Computed values

diantimony triselenide (Sb2Se3) in #12
functional: r2SCAN+D3(BJ)
mean radius of the first coordination shell around the selenium site: 2.865 Å

Mg2AsI in #156
functional: PW91
volume per atom: 27.9 Å^3/atom

GeSi2N4 in R3m, -3% uniaxial strain along [0001]
functional: PET-OMat-S (machine-learned potential)
volume per atom: 8.8 Å^3/atom

Pt3NiGe2Si2 in #6, +2.4% [010] uniaxial strain
functional: DFT-PBE
remark: doubtful
energy relative to the unstrained structure: 3.509 meV atom⁻¹

MnTe in Fm-3m, +1% biaxial strain in the (111) plane
functional: DFT-PBE
remark: not the ground state
volume per atom: 25.3 Å^3/atom
lab value: unstrained MnTe (P63/mmc): volume 25.70 Å³/atom (300 K, diffraction)

Sc2InN3 in #12, -0.8% equibiaxial strain in (001)
functional: DFT (LDA)
distance from N to its farthest first-shell neighbor: 2.362 Å
strain perpendicular to the (001) plane: 0.569 %

ZrMoN2 in #187
functional: DFT-PBE
E_f: -0.91 eV per atom

ZrTiGe2Si2 in F222
functional: rev-vdW-DF2
volume per atom: 16.3 Å^3/atom

ordered Mg0.25Zn0.75O in #25, +1.6% [100] uniaxial strain
functional: GW (G₀W₀@PBE)
calculated band gap: 2.38 eV
lab value: Mg0.25Zn0.75O (alloy, wurtzite, P63mc): band gap 3.8 eV (film, 300 K, optical absorption)

MoP in P63/mmc, +3% biaxial strain in the (0001) plane
functional: DFT-PBEsol
frequency of the lowest Γ-point optical mode (negative values denote imaginary frequencies): 173.9 1/cm

CoAuCu in #156, at 2.5 GPa
functional: rSCAN
density of electronic states g(E) within roughly 0.2 eV on either side of the Fermi level: 0.586 states/eV per atom
maximum spin magnetic moment on a single atom: 2.003 μ_B

rock-salt NaCl in Fm-3m, +1.5% uniaxial strain along [111]
functional: GW (G₀W₀@PBE)
calculated band gap: 8.06 eV
lab value: unstrained NaCl (NaCl type, Fm-3m): band gap 8.5 eV